With DFT-r2SCAN, we obtain for GaB4P4Sb (I-4) an electron effective mass m* of 0.31 m_0.
With rVV10, we obtain for Ge2Se3 (R-3m) (remark: without LO-TO splitting) a top zone-centre optical mode of 228 cm-1.
Calculations on cubic perovskite BaNbO3 (at p = 10 GPa) with PET-OMAD-S (machine-learned potential) (remark: without LO-TO splitting) yield a top zone-centre optical mode of 601 cm-1.
Calculations on the cesium beryllium bromide CsBeBr3 (Cmc21) with DFT-PBEsol yield an orientationally averaged effective hole mass (harmonic average) of 1.559 m_0 and a frequency of the highest optical mode at Γ in the computed cell of 545.5 cm-1.
Calculations on intermetallic La6InAgZn4 (I4/mmm) (ε_[001] = -2.4%, uniaxial) with HSE12 yield a calculated bandgap energy of 0.0 eV.
Calculations on Mg3Cd3Se5Te (P3m1) (ε_[0001] = -1.6%, uniaxial) with DFT-PBEsol yield a lowest zone-center optical phonon frequency (negative if imaginary) of 21.13 cm-1.
With TASK, we obtain for the magnesium beryllium zinc telluride MgBe2Zn2Te5 (R3m) an orientationally averaged effective hole mass (harmonic average) of 0.353 m_0.
With DFT-PBEsol, we obtain for ZrSi4C5 (I-4) (in the TiSi4C5 lattice) (remark: without LO-TO splitting) a top zone-centre optical mode of 846 cm-1.
With r²SCAN+D3(BJ)+SOC, we obtain for 3R-tungsten disulfide (sheared by +6.75% between the [11-20] and [0001] axes) a ΔE vs. the undeformed cell of 4.084 meV/atom and a shearing stress (τ) of 1.048 GPa.
In the lab, unstrained FeSi2 (P4/mmm) shows a volume of 12.88 Å³/atom (diffraction). With DFT-r2SCAN, we obtain for iron disilicide (P4/mmm) (biaxially strained by -0.8% in the (001) plane) a cell volume per atom of 12 Å³ per atom.
Calculations on Hf3RuGa2 (P4/mmm) with DFT-PBEsol yield a formation energy per atom of -0.5 eV per atom.
With rVV10, we obtain for Zr2NbCo2 (Immm) (+1.2% biaxial strain in the (001) plane) a calculated bandgap energy of 0.0 eV.
With DFT-PBEsol, we obtain for Ca2C4N4SeS3 (P1) an elastic Debye temperature θ_D of 338.7 K.
With GFN1-xTB (tight binding), we obtain for In4NPAs2 (R3m) (remark: without LO-TO splitting) a top zone-centre optical mode of 440 cm-1.
With DFT-PBEsol, we obtain for ordered In0.6Al0.4P0.8As0.2 (R3m) a formation energy per atom of -0.3 eV per atom.
Calculations on the sodium lithium arsenide Na2LiAs9 (C2/m) with DFT-HSE06 yield a calculated bandgap energy of 0.0 eV.